Simulation summary

Within r2SCAN, ZnBeSiO4 (R3c) is found to have an E_f of -2.50 eV atom⁻¹.
Ni7In4 (P63/mmc) was studied in r2SCAN, where its E_f equals -0.09 eV atom⁻¹.
Co3Si (Fm-3m) was studied in r2SCAN, where its E_f equals -0.24 eV atom⁻¹.
H6Si4O5 (P321) was studied in r2SCAN+D4, where its E_f equals -1.47 eV atom⁻¹.
Within r2SCAN, W5TcAs12 (P-1) is found to have an E_f of -0.08 eV atom⁻¹.
Within r2SCAN, Hf4Zr2TlPbB10 (P3m1) is found to have an E_f of -0.89 eV atom⁻¹.
Rh6GeAs3 (P-6m2) was studied in r2SCAN, where its E_f equals -0.51 eV atom⁻¹.
Within PBEsol, BaLa4Al3Si7 (P-6m2) is found to have an E_f of -0.62 eV atom⁻¹.
Within r2SCAN, TiZnAl2 (P4/mmm) is found to have an E_f of -0.42 eV atom⁻¹. In experiments on TiZnAl2 (alloy, Pm-3m), the formation enthalpy is -140 kJ/mol (300 K, direct drop calorimetry).
Within r2SCAN, ThTa2 (P63/mmc) is found to have an E_f of 0.11 eV atom⁻¹.
Within r2SCAN, YPa3N6 (Ia-3) is found to have an E_f of -1.94 eV atom⁻¹.
NaBiTiO4 (Pbcm) was studied in r2SCAN+rVV10, where its E_f equals -2.33 eV atom⁻¹.